DFT results

With HSE, we obtain for monoclinic CsAlSe2 [C2/c] a computed minimum direct energy gap of 3.794 eV.
With evGW@r2SCAN, we obtain for rhombohedral bismuth scandate [R3c] (using the BiGaO3 cell parameters) a computed minimum direct energy gap of 4.325 eV.
Calculations on Au2Ga2S3Se [C2] with HISS yield a computed minimum direct energy gap of 2.092 eV and an orientationally averaged effective hole mass (harmonic average) of 0.476 m₀.
With TASK, we obtain for tetragonal magnesium selenide [P42/mnm] a computed minimum direct energy gap of 5.150 eV. In experiments on MgSe (zinc blende, F-43m), the band gap is 4.05 eV (300 K).
With HSE, we obtain for rhombohedral Cd4Zn3S6Se [R3m] ((0001) in-plane biaxial strain of +1%, no out-of-plane cell relaxation) a computed minimum direct energy gap of 1.699 eV, a strain energy of 2.008 meV per atom and a half-trace of the in-plane stress tensor (compression negative) of 1.339 GPa.
Calculations on tetragonal Ga2Se2Te [I41md] (+0.5% uniaxial deformation along [001]) with B3PW91 yield a computed minimum direct energy gap of 2.935 eV.
With HSE06+D3, we obtain for AlCl3 [R-3] (at 4.5 GPa) a computed minimum direct energy gap of 6.991 eV.
With HSE, we obtain for Li3LaSb2 [P-3m1] (on the lattice of Li3LaBi2) a computed minimum direct energy gap of 1.209 eV.
Calculations on SrCa2O3 [Immm] with r²SCAN yield a computed minimum direct energy gap of 3.377 eV.
Calculations on Y3Ag3ZrTe8 [R-3m] with B1WC yield a computed minimum direct energy gap of 1.320 eV.
With HLE16, we obtain for Pb2HfZrO6 [P1] (at 3 GPa) a computed minimum direct energy gap of 3.965 eV.
Calculations on rhombohedral CdZnSeTe [R3m] (under biaxial strain of +0.8% in the (10-10) plane) with DD-RSH-CAM yield a computed minimum direct energy gap of 1.658 eV.
With DFT-LDA, we obtain for tetragonal CdZnSnSe4 [I-4] a computed minimum direct energy gap of 0.725 eV.
With PBE0-1/3, we obtain for rhombohedral Li4AgCl5 [R3m] (using the Li4AgBr5 cell parameters) a computed minimum direct energy gap of 5.595 eV.
With WC, we obtain for CdZn3O4 [R-3m] a computed minimum direct energy gap of 0.518 eV. Measurements on CdZn3O4 (alloy, P63mc) find a band gap of 2.46 eV (film, near-band-edge luminescence).
With DSH, we obtain for tetragonal BaPbW2O8 [I-4m2] a computed minimum direct energy gap of 7.486 eV.
With HSE, we obtain for La3TaO7 [C2221] a computed minimum direct energy gap of 5.439 eV. Experiment gives La3TaO7 (orthorhombic weberite, Cmcm) a band gap of 4.6 eV.
Calculations on rhombohedral Ca2LaTaO6 [R-3] (at 5 gigapascals) with HSE yield a computed minimum direct energy gap of 5.598 eV.
Calculations on monoclinic CdSbP [C2] with HSE yield a computed minimum direct energy gap of 1.356 eV.
Calculations on rhombohedral GaAlB3N5 [R3m] (at 20 gigapascals) with BEEF-vdW yield a computed minimum direct energy gap of 3.417 eV.
With DD-r2SCANH, we obtain for monoclinic BaSr2Zn3O6 [C2] (at 4.5 gigapascals) a computed minimum direct energy gap of 5.235 eV.
Calculations on wurtzite boron phosphide [P63mc] (under biaxial strain of +0.5% in the (10-10) plane) with GFN1-xTB (tight binding) yield a computed minimum direct energy gap of 2.606 eV. Experimentally, BP (F-43m) has a smallest direct gap of 4.25 eV (film, photo- and electroreflectance).
With evGW0@r2SCAN, we obtain for trigonal Ba3STe2 [P-3m1] a computed minimum direct energy gap of 3.356 eV.
Calculations on Ba4PI4Br [C2/m] with revPBE0 yield a computed minimum direct energy gap of 3.197 eV.
Calculations on 2H β-gallium(II) selenide (under biaxial strain of -1% in the (10-10) plane) with HSE06+D3 yield a computed minimum direct energy gap of 1.951 eV. Experimentally, unstrained GaSe (P63/mmc) has a smallest direct gap of 1.97 eV (powder, diffuse reflectance).
With HSE, we obtain for tetragonal Ag2CdSiS4 [I-42m] a computed minimum direct energy gap of 2.250 eV. As measured, Ag2CdSiS4 (Pmn21) has a band gap of 2.56 eV (powder, diffuse reflectance).
With HSE, we obtain for rhombohedral KSr2O6I [R-3] a computed minimum direct energy gap of 5.057 eV.
With HISS+SOC, we obtain for rhombohedral In7N3Sb4 [R3] (at 6 gigapascals) (remark: doubtful) a computed minimum direct energy gap of 0.613 eV.
With r2SCAN+rVV10, we obtain for Ba3Sb2O8 [R-3m] (+1.2% biaxial strain in the (0001) plane) a computed minimum direct energy gap of 3.559 eV.
With PBE0, we obtain for orthorhombic ordered Sc0.5Ga0.5N [Amm2] (using the ScInN2 cell parameters) a computed minimum direct energy gap of 1.753 eV.
Calculations on monoclinic Hg2As3Br [C2/c] with DFT-LDA yield a computed minimum direct energy gap of 0.993 eV.
With GLLB-SC, we obtain for wolframite-type ScTaO4 [P2/c] (-0.75% biaxial strain in the (010) plane) a computed minimum direct energy gap of 7.075 eV.